crystal & space group & case & functional & remark & highest-frequency Γ mode without LO–TO splitting [cm⁻¹] & measured \\
\hline
Rh3Si2 & P-3m1 & -1% biaxial strain in the (0001) plane & r2SCAN & without LO-TO splitting & 380 & - \\
In$_2$Ga$_3$AlN$_6$ & P3m1, no. 156 & - & GFN1-xTB (tight binding) & without LO-TO splitting & 537 & - \\
WNbS$_3$Te & P3m1, no. 156 & - & PBE+D3(BJ) & without LO-TO splitting & 419 & - \\
YAu$_2$Tl & Fm$\bar{3}$m, no. 225 & P = 1 GPa & PET-OMat-S (machine-learned potential) & without LO-TO splitting & 99 & - \\
Si$_3$N$_4$ (silicon nitride) & I$\bar{4}$3d, no. 220 & in the Ge$_3$N$_4$ lattice & PBE & without LO-TO splitting & 715 & unstrained Si3N4 (P63/m): highest zone-centre phonon = 1047 cm⁻¹ (Raman) \\
wurtzite AlN & P63mc & -0.8% biaxial strain in the (10-10) plane & PBE & without LO-TO splitting & 717 & AlN (F-43m): highest zone-centre phonon = 646 cm⁻¹ (film, infrared spectroscopic ellipsometry) \\
ordered AlP$_{0.5}$As$_{0.5}$ & R$\bar{3}$m, no. 166 & - & r2SCAN & without LO-TO splitting & 334 & - \\
ordered In$_{0.5}$Al$_{0.5}$As$_{0.5}$Sb$_{0.5}$ & Pm, no. 6 & - & r2SCAN & without LO-TO splitting & 337 & - \\